r2SCAN gives the (0001) surface of Li5Sn2 in R-3m (6.6 Å film) (remark: doubtful: it includes the strain energy of another functional's geometry) a surface energy of 0.7 J/m2. PBE+D3(BJ) predicts that a 2D slab of In2SeS in Cm (2L) has a mean distance to the nearest neighbour of 2.582 Å, a height between the outermost atoms of 13.68 Å and a mean spacing of the layers of 8.211 Å. r2SCAN gives a neutral hafnium-on-titanium antisite defect (site 1 of 2) in HfTi3N4 in C2/m (32-site supercell) a density of states within about 0.4 eV of the Fermi level of 0.383 states/eV per atom. MACE-MPA-0 (machine-learned potential) predicts that hexagonal Mn3Ga (remark: not the ground state) has a volume of 12 Å³/atom. HSE06@PBE predicts that a 2D slab of MoSeTe in R3m (3L) (remark: doubtful) has an ionization energy of 5.5 eV. PBE gives the (11-20) face of CdHgZn3S5 in R3m (7.8 Å thin film) an ionization energy of 6.0 eV. rev-vdW-DF2 gives a 2D slab of WMoO6 in Pmc21 (2L) a mean electron mass of 0.51 m_e. r2SCAN gives the (010) surface of Zr3CN2 in Immm (9.2 Å film) a work function of 2.3 eV. PW91 predicts that the (001) surface of Mg2ZnO3 in Immm (9.1 Å film) has an electron affinity of 2.7 eV. r2SCAN predicts that TiW2NbSi4 in Pmm2 has a lattice constant a of 3.119 Å, a lattice constant b of 7.945 Å and a lattice constant c of 4.817 Å. HSE03 gives a (0001) film of Te (about 12 Å thick) a theoretical smallest direct gap of 0.741 eV. rev-vdW-DF2 predicts that a neutral W vacancy in NbWS3Te in P3m1 (under +0.8% of biaxial strain in the (0001) plane (on the ordered crystal's own axes), 24-atom cell, from the pure elements) has a defect formation energy of 3.1 eV. PET-OMAD-S (machine-learned potential) gives the (100) face of SnPb2S3 in Immm (8.3 Å thin film) a surface energy of 0.3 J/m2. LDA gives a neutral nitrogen monovacancy in Ti3CN2 in P-3m1 (24-site supercell) a density of states within about 0.4 eV of the Fermi level of 0.368 states/eV per atom. In the lab, Al0.5In0.5N (alloy, wurtzite, P63mc) shows an optical gap of 2.56 eV (film, sputtered on sapphire, degenerate n-type 10^20-10^21 cm-3, Burstein-Moss shifted). HSE06 predicts that InAlN2 in I-42d (+1.2% biaxial strain in the (001) plane, indexed on the ordered cell) has a theoretical widest gap near the Fermi level of 2.460 eV and a theoretical gap between filled and empty levels of 2.460 eV. As measured, LuH2 (Fm-3m) has a = 5.033 Å (cubic fluorite-type, powder) and a density of 9.22 g/cm³ (fluorite). PBE predicts that cubic LuH2 has a lattice constant a of 5.017 Å, a density of 9.310 g/cm³, a mean distance to the nearest neighbour of 2.172 Å and a shortest distance between two atoms of 2.172 Å.